First-principles data

According to r²SCAN+D3(BJ), a 2D form of BeCl$_2$ in No. 164 (3 ML) has an avg. NN distance r$_{NN}$ of 2.252 Å and a distance between the outermost atomic planes of 13.97 Å.

When GeSeS (β) is measured, the density is 3.6 g/cm³ (after shock compression). According to PBE+D3(BJ), GeSeS in No. 46 has a calculated density of 3.784 g/cm^3, an avg. NN distance r$_{NN}$ of 2.297 Å, an a of 5.995 Å, a unit-cell parameter b of 5.884 Å, a c of 9.139 Å and an average nearest-neighbor distance around Se (CN = 2) of 2.381 Å.

At the HSE06@PBE level, GaAlN$_2$(100) in No. 31 (9.5 Å thick film) shows a computed band-gap energy of 3.57 eV.

According to GGA-PBE, zinc-blende CdO(110) (5.4 Å thick film) has an ionisation energy of 5.50 eV.

At the GGA-PBEsol level, Sn$_4$GeS$_3$Te$_2$(010) in No. 160 (4.2 Å thick film) shows a surface energy γ of 0.21 J m-2.

According to GGA-PBE, the (11-20) surface of Ag3In in P-6m2 (7.7 Å film) has an avg. NN distance r$_{NN}$ of 2.860 Å, a separation of the film's two opposite outermost atomic planes of 6.990 Å and a shortest interatomic distance d$_{min}$ of 2.790 Å.

At the r²SCAN+rVV10 level, neutral V$_{Ge}$ (next to 3 Ge and 1 Si) in Sn$_3$Ge$_4$Si$_3$ in No. 8 (30-atom simulation cell) shows a computed HOMO-LUMO energy gap ΔE$_{HL}$ of 0.000 eV.

According to r²SCAN+SOC, W$_3$Ge$_2$Si$_4$(100) in No. 12 (6.0 Å thick film) has a work function φ of 4.98 eV.

According to PET-OMat-S (machine-learned potential), MnFe$_5$(100) in No. 10 (4.8 Å thick film) has a surface energy γ of 2.74 J m-2.

At the GGA-PBE level, Sn3SiGe2O12 in P2 shows a m$_e$* of 0.44 m0.

According to HSE06@PBE, a 2D form of WSSe in No. 164 (4 ML) has an ionisation energy of 4.62 eV.

At the GGA-PBEsol level, Al$_2$PAs(11$\bar{2}$0) in No. 156 (11.9 Å thick film) shows an ionisation energy of 5.50 eV.

At the GGA-PBEsol level, Mo substituting for W (next to 2 Ge and 8 Si) in W4Ge3Si5 in Amm2 (8.33% Mo) shows a density of states within about 0.4 eV of the Fermi energy of 0.180 states/eV per atom.

In the lab, TaC (phase not stated) shows a mean surface energy of 1.29 J/m² (1373 K). According to GGA-PBEsol, rock-salt TaC(001) (11.2 Å thick film) (remark: doubtful: it includes the strain energy of another functional's geometry) has a surface energy γ of 1.83 J m-2.

According to r²SCAN+rVV10, ilmenite NaBiO$_3$(11$\bar{2}$0) in No. 148 (8.4 Å thick film) has an E$_{vac}$ − E$_{CBM}$ of 5.89 eV.

In the lab, Ge2SSe (alloy, Pnma) shows an ionisation energy of 5.6 eV (XPS). At the rev-vdW-DF2 level, a sheet of Ge2SSe in P21/m (4 layers) shows an ionisation energy of 4.89 eV.